compound  theory  V/N [Å³/atom]  expt.
chalcopyrite AlCuSe₂  r²SCAN+rVV10  21  volume 21.54 Å³/atom (diffraction)